crystal, symmetry, case, method, remark, result, expt.
AuTi15O32, C2/m, -, r²SCANh, -, density 4.74 g/cm³; energy above competing phases 49 meV/atom, -
IrLa2SrO6(001) surface, P2_1/c, -, r²SCAN, perhaps lowered by a distortion, surface energy 1.04 J/m², -
Nb3NiF18, P-3c1, -, r²SCAN+rVV10, -, magnetic moment 0.05 μB per atom, -
PdSiTe2(111) surface, I-42d, -, r²SCAN, -, surface energy 0.16 J/m², -
MoZnTeO6, P2_12_12, -, r²SCAN+rVV10, -, volume 12.9 Å³ per atom, "volume = 13.16 Å³/atom (293 K, diffraction)"
AlFe7B6, Amm2, -, r²SCAN, -, shear modulus 157 GPa; Young's modulus 381 GPa, -
Re2B, I4/mcm, -, r²SCAN, -, density 18.46 g/cm³; cohesive energy 7.29 eV/atom; states at Fermi level 0.374 per eV per atom, -
ZnI2, Fdd2, -, r²SCAN+rVV10, -, density 4.32 g/cm³; energy above competing phases 18 meV/atom; cohesive energy 2.18 eV/atom, ZnI2 (I41/acd): cohesive energy = 1.91 eV per atom (heats of formation); ZnI2 (hexagonal): density = 4.74 g/cm³
VSbO5, P2_12_12_1, -, r²SCAN+rVV10, -, bulk modulus 50 GPa, -
Al2NbTi, I4/mmm, -, r²SCAN, -, bulk modulus 138 GPa, -
PdNiMo, Pmmn, -, r²SCAN, -, volume 13.5 Å³ per atom, -
BaSi2, P4_332, -, r²SCAN, -, volume 25.5 Å³ per atom, BaSi2 (P-3m1): volume = 25.20 Å³/atom (diffraction)
NaAgScInO4, P21/m, (102) surface, r²SCAN, -, surface energy 1.01 J/m², -
Nb4Hf3Sr2Ba2O15, P2_1/c, -, r²SCAN, -, formation energy -3.24 eV per atom, -
MoTiHf3ScN6, C2, -, r²SCAN, -, largest atomic moment 0.44 μB; magnetisation 0.00 T; size of the spin polarisation at Fermi level 0.00 %; lead of parallel spins over the best other order -11 meV per magnetic atom, -
RuC2O2Cl2, C2/c, -, r²SCAN, -, volume 19.5 Å³ per atom, -